Calculated properties

NpCo2Ge2 (I4/mmm)
functional: PBEsol
lattice parameter along the a axis: 3.892 Å
length of lattice vector c: 10.04 Å
D_calc: 10.93 g/cm³
average nearest-neighbor distance ⟨dNN⟩: 2.450 Å
observed: c = 9.556 Å (ThCr2Si2 type)

SnPbO₃ (R3̄), under 10 GPa
functional: HSE06
lattice parameter along the a axis: 5.396 Å
length of lattice vector c: 17.27 Å
D_calc: 8.555 g/cm³
average nearest-neighbor distance ⟨dNN⟩: 2.081 Å
mean distance between the lead site and the 6 closest atoms: 2.612 Å
observed: SnPbO3 (phase not stated) at ambient pressure: density 8.1 g/cm³

Co₂B₃ (P6₃/mmc)
functional: r2SCAN
lattice parameter along the a axis: 2.856 Å
length of lattice vector c: 11.23 Å
D_calc: 6.289 g/cm³
average nearest-neighbor distance ⟨dNN⟩: 1.945 Å

Ag₄Mg₂Sr (I4/mmm), +1% uniaxial deformation along [110]
functional: r2SCAN
lattice parameter along the a axis: 7.253 Å
length of lattice vector c: 5.681 Å
D_calc: 6.309 g/cm³
average nearest-neighbor distance ⟨dNN⟩: 2.860 Å
shortest Ag–neighbor distance in the first coordination shell: 2.802 Å
distance from Ag to its farthest first-shell neighbor: 3.477 Å

GaFeCr₂N (P4/mmm), (001)-plane biaxial strain: +1.2%
functional: PBEsol
lattice parameter along the a axis: 3.808 Å
length of lattice vector c: 3.718 Å
D_calc: 7.502 g/cm³
average nearest-neighbor distance ⟨dNN⟩: 2.037 Å
shortest N–neighbor distance in the first coordination shell: 1.859 Å
distance from N to its farthest first-shell neighbor: 1.904 Å

Al₃In₃P₄As₂ (P3m1), (0001)-plane biaxial strain: +1%
functional: HSE06
lattice parameter along the a axis: 4.103 Å
length of lattice vector c: 19.88 Å
D_calc: 4.006 g/cm³
average nearest-neighbor distance ⟨dNN⟩: 2.468 Å
shortest As–neighbor distance in the first coordination shell: 2.444 Å
distance from As to its farthest first-shell neighbor: 2.575 Å

ordered Cs₀.₂₅Rb₀.₂₅K₀.₅CaSb (I4mm)
functional: HSE06
lattice parameter along the a axis: 7.618 Å
length of lattice vector c: 17.00 Å
D_calc: 3.178 g/cm³
average nearest-neighbor distance ⟨dNN⟩: 3.347 Å

TaAuS₃ (Cmcm), under 12 GPa
functional: r2SCAN
lattice parameter along the a axis: 3.268 Å
b-axis length: 13.72 Å
length of lattice vector c: 7.529 Å
D_calc: 9.332 g/cm³
average nearest-neighbor distance ⟨dNN⟩: 2.406 Å
shortest S–neighbor distance in the first coordination shell: 2.302 Å

C₆H₁₈Cl₂N₂Pd (C2/m)
functional: r²SCAN+rVV10
lattice parameter along the a axis: 8.774 Å
length of lattice vector c: 7.476 Å
D_calc: 1.832 g/cm³
average nearest-neighbor distance ⟨dNN⟩: 1.195 Å
β (conventional cell): 92.48 deg
observed: a = 8.929, b = 8.437, c = 7.542 Å (single crystal, 293 K, single-crystal X-ray diffraction, on the paper's own axes)

Cu₂Pt₂IrCo (C2/m)
functional: PBEsol
lattice parameter along the a axis: 11.59 Å
b-axis length: 2.668 Å
length of lattice vector c: 5.204 Å
D_calc: 16.15 g/cm³
average nearest-neighbor distance ⟨dNN⟩: 2.595 Å
β (conventional cell): 101.0 deg

LaY3Hf4O14 (R-3m), -1% biaxial strain in the (0001) plane
functional: HSE06
lattice parameter along the a axis: 7.351 Å
length of lattice vector c: 18.32 Å
D_calc: 7.809 g/cm³
average nearest-neighbor distance ⟨dNN⟩: 2.105 Å
shortest Y–neighbor distance in the first coordination shell: 2.225 Å
distance from Y to its farthest first-shell neighbor: 2.525 Å

TiFePb (Cmcm)
functional: PBEsol
lattice parameter along the a axis: 4.502 Å
b-axis length: 7.777 Å
length of lattice vector c: 5.507 Å
D_calc: 10.71 g/cm³
average nearest-neighbor distance ⟨dNN⟩: 2.648 Å